Computed values

At the r2SCAN level, the (101) surface of MnCo3Al2 in P4/mmm (10.7 Å film) (remark: doubtful: the cell isn't fully relaxed) shows a DOS within ~0.2 eV of E_F of 0.399 states/eV per atom, a spin polarisation in the vicinity of the Fermi level of 7.10 % and a largest atomic spin magnetic moment of 3.795 Bohr magnetons.

According to r2SCAN+D3(BJ)-ATM, a neutral Rh antisite on the Ge site in RhRuSr₂Ge₂ in No. 115 (24-atom simulation cell, with respect to the elemental phases) has a defect formation enthalpy ΔH_f of 2.27 eV.

At the r2SCAN level, the (010) surface plane of TaSiC₂ in No. 8 (8.1 Å slab) shows an E_vac − E_F of 4.00 eV.

At the r2SCAN level, the (100) surface plane of Al₃Ag in No. 129 (8.6 Å slab) shows a nearest-neighbor distance averaged over all atoms of 2.724 Å, a film thickness measured between the outermost atomic centers of 7.093 Å and a closest atom–atom distance of 2.691 Å.

According to PBEsol, the (100) surface plane of ZnPdLaGe₂ in No. 119 (6.3 Å slab) (remark: doubtful: the cell's symmetry or starting geometry may have kept it from a lower structure) has an E_vac − E_F of 4.05 eV.

At the LDA level, CoFe₃Nb₂ in No. 166 shows a DOS within ~0.4 eV of E_F of 1.575 states/eV per atom, a spin polarisation in the vicinity of the Fermi level of -6.85 % and a largest atomic spin magnetic moment of 1.122 Bohr magnetons.

According to HSE06, a neutral La self-interstitial in CoLaSrH₆ in No. 216 (36-atom supercell) has a DOS within ~0.4 eV of E_F of 0.051 states/eV per atom, a spin polarisation in the vicinity of the Fermi level of 88.40 % and a largest atomic spin magnetic moment of 1.528 Bohr magnetons.

At the PET-OMat-S (machine-learned potential) level, the (100) surface plane of TaWAs₃ in No. 12 (11.0 Å slab) shows a specific surface energy of 0.55 J m⁻².

At the HSE06+D3(BJ) level, In3Ga21Te10Br2S12 in P3 (far pair) shows a theoretical E_LUMO − E_HOMO of 0.000 eV.

At the PBEsol level, Ca₄Sr₈Ba in No. 87 (remark: without LO-TO splitting) shows a top zone-centre optical mode of 122 cm⁻¹.

In experiments on CdGeAs2 (I-42d), the band gap is 0.57 eV. According to HSE06, chalcopyrite CdGeAs2 in I-42d has a theoretical largest eigenvalue gap in the neighborhood of the Fermi level of 0.527 eV and a theoretical E_LUMO − E_HOMO of 0.527 eV.

At the HSE06 level, Cu incorporated on the Pd sublattice (site 2 of 2) in Pd₃CaBa₂O₆ in No. 69 (site fraction 1/6) shows a unit-cell parameter a of 8.678 Å, a b-axis length of 11.54 Å, a unit-cell parameter c of 14.98 Å, a mean dopant–neighbour distance over the 4 closest atoms of 1.973 Å and a per-atom volume change ΔV/V_0 of -0.841 %.

At the WC level, the (010) surface plane of ZnMg₂Si in No. 38 (5.8 Å slab) shows a theoretical bandgap energy of 0.00 eV.

According to PBEsol, a (100) thin film of Y₂NBi (around 11 Å in thickness, indices relative to the ordered structure's axes, outermost Y exchanged for Lu) has an E_vac − E_F of 3.44 eV.

In the lab, SnS2 (P63mc) shows a = 3.65, c = 11.8 Å (berndtite-4H). According to r2SCAN+rVV10, 4H-stannic sulfide has a unit-cell parameter a of 3.661 Å and a unit-cell parameter c of 11.94 Å.

At the PBEsol level, a neutral N vacancy (next to 1 Mo and 3 W) in WMo2AlN4 in P3m1 (32-atom cell) shows a DOS within ~0.4 eV of E_F of 0.490 states/eV per atom.

At the TM level, Pb₃Yb in No. 221 (remark: doubtful) shows a Fermi velocity averaged over the Fermi surface of 5.835 10⁵ m/s.

At the r2SCAN+D3(BJ) level, PtNbS₃Te in No. 6 shows a DOS within ~0.4 eV of E_F of 0.361 states/eV per atom, a Hill-averaged shear modulus G_H of 31.86 GPa, a Hill-averaged Young's modulus of 79.66 GPa and a Poisson's ratio (Voigt–Reuss–Hill average) of 0.250.

According to r2SCAN0, Ga₅N₂As₂Sb in No. 160 has a theoretical E_LUMO − E_HOMO of 0.135 eV.

At the r2SCAN level, As incorporated on the Te sublattice (3-fold site) in AgTe₃I in No. 53 (site fraction 1/24) shows a unit-cell parameter a of 16.50 Å, a b-axis length of 4.881 Å, a unit-cell parameter c of 8.903 Å, a mean dopant–neighbour distance over the 3 closest atoms of 2.589 Å and a per-atom volume change ΔV/V_0 of -1.292 %.

At the PBEsol level, a neutral Se self-interstitial in Y₄AsSe₃ in No. 65 (32-atom simulation cell, with respect to the elemental phases) shows a defect formation enthalpy ΔH_f of 1.97 eV.

At the PBEsol level, Ni incorporated on the Co sublattice in CoSi₄ in No. 139 (site fraction 1/5) shows a substitution energy E_sub of 0.77 eV.

At the r2SCAN level, Ge substituting for As in LiSeAsS in Cm (1 in 8) (remark: doubtful: the cell's symmetry or starting geometry may have kept it from a lower structure) shows a substitution energy E_sub of 0.08 eV.

According to LDA, the (112̄0) surface plane of RhNaS₂ in No. 164 (3.6 Å slab) (remark: doubtful: it includes the strain energy of another functional's geometry) has a specific surface energy of 0.92 J m⁻².